Simulation summary

Formula, Space group, Theory, Result, expt.
Ta3P4, Imm2, DFT (r2SCAN), maximum on-site magnetic moment 0.11 μ_B; Js 0.03 T; modulus of the electron spin polarization P(EF) 2 %; energy gain of the FM state over the most stable alternative spin configuration 5 meV per magnetic atom, -
TcIrAl3(001) surface, I4mm, RPBE, adsorption energy of CO calculated with the RPBE functional -1.37 eV, -
SmPaO4, R-3m, DFT (r2SCAN), shear modulus G 92 GPa; modulus of elasticity 238 GPa, -
MgNi2As2, I4/mmm, r2SCAN+rVV10, calculated VBM–CBM gap 0.00 eV, -
ZnSnN2, P-4m2, hybrid DFT (HSE06), ΔHf 0.04 eV/atom, -
Na5Ta12N20(001) surface, C2/m, DFT (r2SCAN), surface energy per unit area 0.90 J/m2, -
monoclinic GaTe, -, hybrid DFT (HSE06), calculated VBM–CBM gap 1.98 eV, band gap 1.67 eV (optical absorption and photoluminescence)
Pt3GaSi5(010) surface, Imm2, DFT (r2SCAN), surface energy per unit area 1.14 J/m2, -